Task: estimate the GGA-PBEsol result for wurtzite MgTe (P63mc).
Answer: V/N 33.4 Å³ per atom
Experimentally, it has a volume of 32.42 Å³/atom (diffraction).

Q: What does GGA-PBEsol give for FeSb2O6 (P-31m)?
A: The V/N is 11.7 Å³ per atom.

Task: estimate the PBEsol+DMFT result for Pd3In2 (P-3m1).
Answer: largest long-lived d-shell local moment in the paramagnetic state 0.022 μB, maximum equal-time d-shell moment 0.664 μB and QP mass enhancement 1.020

Q: What does r²SCAN+rVV10+SOC give for K2UO4 (I4/mmm) (+2% biaxial strain in the (100) plane)?
A: The ΔE vs. the undeformed cell is 6.778 meV/atom and the average in-plane stress (tensile positive) is 2.939 GPa.

Q: What does HSE03 give for PdPtSi2 (P4mm)?
A: The calculated bandgap energy is 0.00 eV.

Q: What does PBE+U give for Co5NiO8 (R3m)?
A: The formation energy per atom is -1.35 eV per atom.

Task: estimate the GGA-PBEsol result for PbTi2HfO6 (Fm-3m) (at a pressure of 8 GPa).
Answer: V/N 11.1 Å³ per atom

Q: What does MACE-MPA-0 (machine-learned potential) give for PbB2HfO6 (R-3)?
A: The lowest zone-center optical phonon frequency (negative if imaginary) is 61.45 1/cm.

Task: estimate the GAM result for LuOH (R-3m).
Answer: elastic stiffness c33 163.0 GPa, elastic stiffness c44 47.68 GPa, polycrystalline Poisson's ratio ν (Hill average) 0.310, longitudinal sound velocity vl (polycrystalline) 4.577 km s⁻¹, transverse acoustic velocity vT in polycrystalline form 2.401 km s⁻¹ and Debye temperature ΘD from the average sound velocity 345.0 K

Q: What does HSE give for Y3NiLiCuAl3 (P-62c)?
A: The calculated bandgap energy is 0.00 eV.

Q: What does HSE give for Pt4Te (P-421c)?
A: The calculated bandgap energy is 0.00 eV.

Task: estimate the SevenNet-l3i5 (machine-learned potential) result for YPtAlGe (Cmcm) (remark: doubtful: it relaxed to a cell whose proportions differ from the given one's by over 8%).
Answer: V/N 19.7 Å³ per atom

Task: estimate the GGA-PBEsol result for ordered Zn0.5Mg0.5Se (Cm) (ordered Cm structure).
Answer: formation energy per atom -0.92 eV per atom

Q: What does HISS give for C18H12N2O2 (P-1)?
A: The calculated minimum vertical band gap is 1.996 eV.
When C18H12N2O2 (P-1) is measured, the optical gap is 2.1 eV (film, UV-Vis absorption onset).

Q: What does r²SCAN give for silver tantalate (AgTaO3) (C2/m)?
A: The average electron effective mass is 0.52 m_e.

Task: estimate the HSE result for PbSe (Pm-3m) (at 2 GPa).
Answer: calculated bandgap energy 0.00 eV
In the lab, PbSe (phase not stated) at ambient pressure shows a band gap of 0.26 eV (300 K, thermal band gap).